Computed values

Crystal  Space group  System  expt.  Method  Remark  Result
BaSr2TiAl2O9  P-3m1  -  -  r²SCAN  doubtful: the average over energy may be far from the value at the Fermi level itself, and can even change the other way  density of states within about 0.4 eV of the Fermi level 0.619 states/eV per atom
IrRh  Pmmn  (110) surface, 4.4 Å film  -  LDA  doubtful  density of states within about 0.2 eV of the Fermi level 1.565 states/eV per atom
V4Co5  I4/mmm  -  -  r²SCAN  -  density of states within about 0.2 eV of the Fermi level 1.097 states/eV per atom
Cs2CuAuBr6 (100) surface  I4/mmm  7.5 Å film  -  GGA-PBEsol  -  ionization energy 6.1 eV
RuPb2  I4/mcm  -  -  GGA-PBEsol  -  volume 21 Å³/atom
zirconium tungstate  C2/m  -  ZrW2O8 (P213): optical gap = 4.0 eV (at an unstated temperature)  GW (G₀W₀@r2SCAN)  -  calculated band gap 5.5 eV
Be12W  I4/mmm  neutral missing Be atom (v(Be)) (10-fold site), 52-atom cell, Be-rich  -  PET-OMAD-S (machine-learned potential)  -  defect formation energy 1.4 eV
Zr3Nb2MoN6  P-6m2  W substitutional on Nb (W(Nb)), 1 in 8  -  GGA-PBEsol  -  substitution energy 2.0 eV
V8Cr  I4/mmm  (101) surface, 5.6 Å film  -  GGA-PBEsol  -  work function 3.9 eV
Pd3S8  R-3  neutral Pd self-interstitial (Pd(i)), 33-atom cell, S-rich  -  r²SCAN  -  defect formation energy 0.1 eV
Na3ErCl6 (010) surface  P21/c  3.6 Å film  -  r2SCAN+SOC  -  largest spin moment on one atom 2.813 μB; largest orbital moment on one atom, in size 0.953 μB
ScTiIrNi (110) surface  F-43m  10.9 Å film  -  HISS+SOC  -  calculated band gap 0.0 eV
TiCo2Se3  P21/m  -  -  GAM  doubtful: it includes the strain energy of another functional's geometry  energy of formation -0.3 eV/atom
Ca2ScMoO6  C2/m  vanadium substitutional on Mo, 1 in 4  -  r²SCAN  -  density of states within about 0.4 eV of the Fermi level 0.226 states/eV per atom; spin polarisation near the Fermi level 81.75 %; net spin moment of the cell 3 μB; largest spin moment on one atom 0.867 μB
CoAg3Cu2  C2/m  (100) surface, 12.3 Å film  -  r²SCAN  -  work function 4.3 eV
Mn3FeB4  Pm  -  -  PBEsol+DMFT  -  largest lasting moment of a d shell in the paramagnet 1.276 μB; largest instantaneous moment of a d shell 2.255 μB; mass enhancement of the quasiparticles 2.789
Hg2ZnTe3  I-4m2  -  -  PET-MAD-S 1.6 (machine-learned potential)  -  shear modulus (Hill average) 15.56 GPa; Young's modulus (Hill average) 41.54 GPa; elastic constant C11 66.19 GPa; elastic constant C12 22.32 GPa; elastic constant C13 36.18 GPa; elastic constant C33 56.19 GPa
BaMnRhP2  I-4m2  -  -  MACE-MPA-0 (machine-learned potential)  -  bulk modulus 63 GPa
Zn2In2O5  R3m  -  Zn2In2O5 (phase not stated): band gap = 2.9 eV (3.6e+20 carriers per cm³)  PBEsol+D3  -  calculated band gap 0.9 eV
CsLaSTe  R3m  (11-20) surface, 8.9 Å film  -  r²SCAN  -  electron affinity 1.9 eV
strontium selenate (001) surface  I41/a  12.1 Å film  -  HSE06  -  mean distance to the nearest neighbour 1.799 Å; distance between the film's outermost nuclei 11.01 Å; shortest distance between two atoms 1.635 Å
Ba3Pd2Zn4  C2/m  Mg substitutional on Zn (Mg(Zn)) (next to 1 Pd and 2 Zn), 1 in 12  -  SevenNet-0 (machine-learned potential)  -  substitution energy 0.3 eV
MgCd2Te3 (110) surface  Cmc21  13.5 Å film  -  GGA-PBEsol  -  electron affinity 3.8 eV
MgCu3Ga2 (10-10) surface  P63/mmc  3.6 Å film  -  r²SCAN  -  mean distance to the nearest neighbour 2.476 Å; distance between the film's outermost nuclei 3.297 Å; shortest distance between two atoms 2.365 Å
GaBPSb  Cm  Ge substitutional on P (Ge(P)) (next to 1 B), 1 in 6  -  HSE06  -  density of states within about 0.4 eV of the Fermi level 0.100 states/eV per atom
MoNiCu  P-6m2  -  -  r²SCAN  -  calculated band gap 0.0 eV
YSc2Zn  P4mm  neutral H interstitial, 32-atom cell  -  r²SCAN  -  density of states within about 0.4 eV of the Fermi level 1.206 states/eV per atom
K2Mo3As3  P-6m2  Ta substitutional on Mo (Ta(Mo)) (site 2 of 2), 1 in 12  -  r²SCAN  -  lattice constant a 10.25 Å; lattice constant c 4.456 Å; mean distance from the doped site to its 10 nearest neighbours 2.777 Å; change in volume per atom 1.209 %
HfRh6Al5 (010) surface  Cmmm  12.6 Å film  -  SOGGA  doubtful: it includes the strain energy of another functional's geometry  surface energy 2.1 J/m2
Cd2ZnSeTe2  P3m1  Cl substitutional on Se (Cl(Se)) (next to 3 Cd and 1 Zn), 1 in 6  -  SCAN0  -  calculated widest gap near the Fermi level 0.873 eV; calculated gap between filled and empty levels 0.000 eV
ScTi5Co6  Immm  -  -  r²SCAN  -  energy of formation -0.4 eV/atom
GeSb4S7  P21/m  P substitutional on S (P(S)) (site 6 of 7), 1 in 28  -  vdW-DF2  doubtful  net spin moment of the cell 1.014 μB